{"compound": "Ni5AlSe2", "space_group": "I4/mmm", "system": "+2.25% biaxial strain in the (001) plane", "method": "LDA", "V/N [A^3/atom]": 14}
{"compound": "Pb2BiTaO6", "space_group": "P4/mmm", "system": "at 6 GPa", "method": "r²SCAN", "V/N [A^3/atom]": 15}
{"compound": "Mn2C", "space_group": "#194", "method": "HISS", "V/N [A^3/atom]": 8}
{"compound": "HfVSe4", "space_group": "#11", "system": "moments aligned ferromagnetically", "method": "rev-vdW-DF2", "V/N [A^3/atom]": 22}
{"compound": "Ru3Co2Al5", "space_group": "#166", "system": "at 3 GPa", "method": "GGA-PBEsol", "V/N [A^3/atom]": 12}
{"compound": "MnGe4S5", "space_group": "#79", "system": "without spin polarization", "method": "GGA-PBEsol", "V/N [A^3/atom]": 18}
{"compound": "RaPtCl6", "space_group": "#166", "system": "+0.75% biaxial strain parallel to (0001)", "method": "r²SCAN", "V/N [A^3/atom]": 27}
{"compound": "NaZnCdInS4", "space_group": "P1", "system": "P1 order with 80% unlike pairs", "method": "r²SCAN", "V/N [A^3/atom]": 24}
{"compound": "La4ZnPdN4", "space_group": "#65", "method": "SevenNet-0 (machine-learned potential)", "V/N [A^3/atom]": 18}
{"compound": "Mg2ZrTiO6", "space_group": "#146", "system": "+2.4% biaxial strain parallel to (11-20)", "method": "GGA-PBEsol", "V/N [A^3/atom]": 11}
{"compound": "monoclinic NbTe2", "space_group": "#12", "system": "-1.5% biaxial strain parallel to (100)", "method": "GGA-PBEsol", "V/N [A^3/atom]": 25, "lab value": "unstrained NbTe2 (C2/m): volume 26.20 Å³/atom (diffraction)"}
{"compound": "P", "space_group": "P42/mnm", "method": "vdW-DF3-opt1", "V/N [A^3/atom]": 17, "lab value": "P (Cmce): volume 19.03 Å³/atom (293 K, diffraction)"}